{"formula": "AlSb", "sg": "P4/mmm", "xc": "LDA", "remark": "without LO-TO splitting", "maximum zone-center phonon frequency (no LO-TO splitting) [cm⁻¹]": 154, "experimental value": "AlSb (F-43m): highest zone-centre phonon = 319 cm⁻¹ (infrared reststrahlen reflectivity)"}
{"formula": "antifluorite Mg2Pb", "xc": "PBEsol", "V/N [A^3/atom]": 27, "experimental value": "volume = 26.62 Å³/atom (diffraction)"}
{"formula": "CaCl2-type Br2Ca", "sg": "#58", "case": "-2.4% biaxial strain in the (100) plane", "xc": "PBEsol", "remark": "without LO-TO splitting", "maximum zone-center phonon frequency (no LO-TO splitting) [cm⁻¹]": 226}
{"formula": "CdMnS2", "sg": "#8", "case": "-2.4% uniaxial strain along [010]", "xc": "PBEsol", "maximum distance from S to its first-shell neighbors [Å]": 2.518, "strain averaged over the two transverse directions [%]": 0.880}
{"formula": "hexagonal MnTe", "case": "-2% biaxial strain in the (0001) plane", "xc": "PBE", "theoretical electronic band gap [eV]": 0.0, "experimental value": "unstrained MnTe (hexagonal, P63/mmc): optical gap = 1.35 eV (80 K, optical absorption)"}
{"formula": "pyrite-type RuS2", "case": "at 9 GPa", "xc": "GW (G0W0@PBEsol)", "theoretical electronic band gap [eV]": 0.7, "experimental value": "RuS2 (pyrite, Pa-3) at ambient pressure: band gap = 1.3 eV (indirect, approximate, optical absorption)"}
{"formula": "N2NbTi", "sg": "#187", "xc": "PBE", "E_f [eV per atom]": -1.4}
{"formula": "L12 LaTl3", "xc": "r²SCAN", "remark": "doubtful", "density of states N(E) averaged over approximately EF ± 0.2 eV [states/eV per atom]": 0.470, "average Fermi velocity [10⁵ m/s]": 6.302}
{"formula": "Fe3MnNi4", "sg": "#139", "case": "+0.5% uniaxial strain along [001]", "xc": "MEAM (force field)", "V/N [A^3/atom]": 12}
{"formula": "ZrSeTe", "sg": "P-6m2", "case": "on the lattice of MoSeTe", "xc": "PBE", "density of states N(E) averaged over approximately EF ± 0.2 eV [states/eV per atom]": 0.751}
{"formula": "Hf2SSe5Zr", "sg": "#156", "case": "+1% uniaxial strain along [0001], other dimensions held", "xc": "r2SCAN+rVV10", "remark": "without LO-TO splitting", "maximum zone-center phonon frequency (no LO-TO splitting) [cm⁻¹]": 303}
{"formula": "B2Ni2O7Sr", "sg": "#5", "xc": "PBE+U", "E_f [eV per atom]": -2.1}
{"formula": "Sn2NbTiO6", "sg": "I4mm", "case": "-1.5% biaxial strain in the (001) plane", "xc": "PET-MAD-S 1.6 (machine-learned potential)", "E(ε) − E(0) [meV atom⁻¹]": 2.525, "⟨σ∥⟩ (tension positive) [GPa]": -1.193}
{"formula": "ordered HgSe0.4Te0.6", "sg": "#8", "xc": "PBE", "V/N [A^3/atom]": 34}
{"formula": "Lu2Si2O7", "sg": "Fd-3m", "xc": "r²SCAN", "electron effective mass [m_0]": 1.22}
{"formula": "CaNiH3", "sg": "Pm-3m", "xc": "r²SCAN", "theoretical electronic band gap [eV]": 0.0}
{"formula": "GeSeSn2Te2", "sg": "#164", "case": "-1.5% biaxial strain in the (10-10) plane", "xc": "PBE", "V/N [A^3/atom]": 28}
{"formula": "AlGaIn4P6", "sg": "#8", "xc": "PBEsol", "theoretical electronic band gap [eV]": 1.0}
{"formula": "Cu2NiPbS4", "sg": "#82", "case": "-1.6% uniaxial strain along [001]", "xc": "LDA", "theoretical electronic band gap [eV]": 0.0}
{"formula": "GeZrO3", "sg": "Amm2", "xc": "PBEsol", "V/N [A^3/atom]": 14}
{"formula": "AlCu2O4Sc", "sg": "#187", "case": "+3% biaxial strain in the (11-20) plane, other dimensions held", "xc": "PBEsol", "remark": "doubtful", "hole effective mass mh* harmonically averaged over directions [m_0]": 2.448}
{"formula": "NiO2", "case": "free-standing 2D crystal", "xc": "WC", "electron affinity χ [eV]": 6.9}
{"formula": "CuAu-ordered Ga2PAs", "sg": "P-4m2", "case": "-1% biaxial strain in the (100) plane", "xc": "PBE", "lowest zone-center optical phonon frequency (negative if imaginary) [cm⁻¹]": 88.09}
{"formula": "In2TeS", "sg": "Cm", "xc": "r²SCAN", "remark": "doubtful: it includes the strain energy of another functional's geometry", "E_f [eV per atom]": -0.5}